DFT results

Formula; Space group; System; Theory; Remark; Result; lab value
Ag3PO4; P-3m1; uniaxial strain ε = -0.5% along [11-20]; r²SCAN; -; lowest Γ-point phonon frequency excluding acoustic modes (imaginary reported as negative) 31.29 1/cm; -
Sc2AlN3; I4/mmm; under uniaxial strain of +2.25% in the [001] direction, other dimensions fixed; HSE06; -; lowest Γ-point phonon frequency excluding acoustic modes (imaginary reported as negative) 62.72 1/cm; -
AlInGa2As3Sb; Amm2; +4.5% biaxial strain in the (001) plane; LDA; -; lowest Γ-point phonon frequency excluding acoustic modes (imaginary reported as negative) 34.93 1/cm; -
Cs2MgH4; I4/mmm; uniaxial strain ε = -1.6% along [100]; SevenNet-l3i5+D3(BJ) (machine-learned potential); -; lowest Γ-point phonon frequency excluding acoustic modes (imaginary reported as negative) -257.7 1/cm; -
Sr2Li2CoO2S2; I4/mmm; -; MACE-MPA-0 (machine-learned potential); doubtful: it relaxed to a cell whose proportions differ from the given one's by over 8%; lowest Γ-point phonon frequency excluding acoustic modes (imaginary reported as negative) 77.69 1/cm; -
ScTiAu2; P4/mmm; -; PBEsol; -; lowest Γ-point phonon frequency excluding acoustic modes (imaginary reported as negative) 62.39 1/cm; -
Cd5MgS4Se2; P-3m1; -; PBEsol; -; lowest Γ-point phonon frequency excluding acoustic modes (imaginary reported as negative) 35.14 1/cm; -
AgCuIn2Te4; I-42m; -1% (001) biaxial strain; r²SCAN; -; lowest Γ-point phonon frequency excluding acoustic modes (imaginary reported as negative) 36.82 1/cm; -
SnSTe; P63mc; -; rev-vdW-DF2; -; lowest Γ-point phonon frequency excluding acoustic modes (imaginary reported as negative) 26.66 1/cm; -
perovskite LaScO3; -; -0.8% (001) biaxial strain; r²SCAN; -; "lowest Γ-point phonon frequency excluding acoustic modes (imaginary reported as negative) 91.96 1/cm; average ε∞ 4.641; zero-frequency electronic refractive index (directional average) 2.154"; LaScO3 (Pnma): refractive index = 2.11 (film, ellipsometry at 400 nm)
Ba2IrNiO6; Fm-3m; +2% biaxial strain in the (001) plane; PET-OMat-S (machine-learned potential); -; lowest Γ-point phonon frequency excluding acoustic modes (imaginary reported as negative) 71.26 1/cm; -
SrAg2Te2; P-3m1; -; HISS+SOC; -; lowest Γ-point phonon frequency excluding acoustic modes (imaginary reported as negative) 38.29 1/cm; -
SrAu2O2; I41/amd; -; BEEF-vdW; -; lowest Γ-point phonon frequency excluding acoustic modes (imaginary reported as negative) -107.1 1/cm; -
TiV2Si6; C222; -; PET-MAD-S 1.6 (machine-learned potential); -; lowest Γ-point phonon frequency excluding acoustic modes (imaginary reported as negative) 168.1 1/cm; -
AgCu2AuSn2; I4mm; +5.4% shear strain between [110] and [001]; PET-OMat-S (machine-learned potential); doubtful: the result may have an error that comes from the set-up or the analysis; lowest Γ-point phonon frequency excluding acoustic modes (imaginary reported as negative) 46.45 1/cm; -
ordered SnCdS0.5TeSe0.5; Pm; -; rVV10; -; lowest Γ-point phonon frequency excluding acoustic modes (imaginary reported as negative) 25.76 1/cm; -